Computed values

compound, space group, system, functional, mean atomic volume [Å3/atom], experiment
antifluorite Na2O, -, ISPIN = 1, r2SCAN+U, 14, Na2O (Fm-3m): volume = 14.25 Å³/atom (diffraction)
CaV2O10P2, #43, -, r2SCAN+U, 11, "volume = 11.15 Å³/atom (293 K, diffraction)"
half-Heusler CaLiP, -, -, r2SCAN, 23, -
Ti2ZrGe, #63, -, r2SCAN, 18, -
Cu2ZnSiTe4, I-4, -, r2SCAN, 27, -
Mn4ZrSi2, #136, -, r2SCAN, 14, -
ordered CuBSe1.5S0.5, #5, -, HSE06, 16, -
scheelite-type BiLiF4, -, -, r2SCAN+rVV10, 13, volume = 13.25 Å³/atom (diffraction)